Simulation summary

- AgBr3 (R-3m): DFT (r2SCAN) unit cell dimension a 4.231 Å, unit cell dimension c 24.24 Å, mass per unit volume 4.607 g/cm^3, average nearest-neighbor distance ⟨d<sub>NN</sub>⟩ 2.641 Å
- orthorhombic SnClI (Pnma): rVV10 unit cell dimension a 8.516 Å, lattice parameter b 4.439 Å, unit cell dimension c 10.13 Å, mass per unit volume 4.875 g/cm^3, average nearest-neighbor distance ⟨d<sub>NN</sub>⟩ 2.861 Å [experimental value: a = 8.42, b = 4.43, c = 10.04 Å (X-ray diffraction, on the paper's own axes)]